Formula	Space group	System	observed	Functional	Result
rhombohedral InAlO3	R3c	ε_biax = -1% in the (0001) plane	-	DFT (r2SCAN)	a 5.090 Å; c lattice constant 13.43 Å; density 6.277 g/cm³; mean nearest-neighbour (NN) spacing 1.919 Å; shortest center-to-vertex distance in the In coordination polyhedron 2.091 Å; maximum first-shell In–neighbour separation r_max 2.266 Å
rhombohedral ordered InP0.25Sb0.75	R3m	-	-	DFT (r2SCAN)	a 4.523 Å; c lattice constant 44.38 Å; density 5.421 g/cm³; mean nearest-neighbour (NN) spacing 2.729 Å
monoclinic CH3F	P2_1/c	-	-	rVV10	a 3.858 Å; unit-cell parameter b 7.443 Å; c lattice constant 6.656 Å; density 1.287 g/cm³; mean nearest-neighbour (NN) spacing 1.162 Å; angle between the a and c axes of the conventional cell 113.2 deg
Pt2Pd8MgInGe2	I4/mmm	+3.6% biaxial strain in the (001) plane	-	DFT (r2SCAN)	a 5.861 Å; c lattice constant 13.37 Å; density 11.04 g/cm³; mean nearest-neighbour (NN) spacing 2.605 Å; shortest center-to-vertex distance in the In coordination polyhedron 2.822 Å; maximum first-shell In–neighbour separation r_max 2.930 Å
monoclinic Mg2SnCdSe4	C2/m	ε_biax = -0.75% in the (010) plane	-	hybrid DFT (HSE06)	a 13.29 Å; unit-cell parameter b 4.030 Å; c lattice constant 6.856 Å; density 5.469 g/cm³; mean nearest-neighbour (NN) spacing 2.767 Å; shortest center-to-vertex distance in the Se coordination polyhedron 2.710 Å
orthorhombic carbon ditelluride	Pbcn	-	-	HSE06+D3	a 6.614 Å; unit-cell parameter b 8.608 Å; c lattice constant 8.159 Å; density 3.821 g/cm³; mean nearest-neighbour (NN) spacing 1.896 Å; shortest center-to-vertex distance in the Te coordination polyhedron 1.896 Å
alpha-manganese sulphate	-	-	a = 5.267, b = 8.046, c = 6.848 Å (diffraction, on the paper's own axes), density 3.46 g/cm³ (α, X-ray density, from lattice constants)	DFT (r2SCAN)	a 5.280 Å; unit-cell parameter b 8.050 Å; c lattice constant 6.780 Å; density 3.480 g/cm³; mean nearest-neighbour (NN) spacing 1.577 Å; shortest center-to-vertex distance in the O coordination polyhedron 1.457 Å
tetragonal FeRh4AgGa2	P4/mmm	-	-	DFT (PBEsol)	a 4.212 Å; c lattice constant 6.195 Å; density 10.80 g/cm³; mean nearest-neighbour (NN) spacing 2.588 Å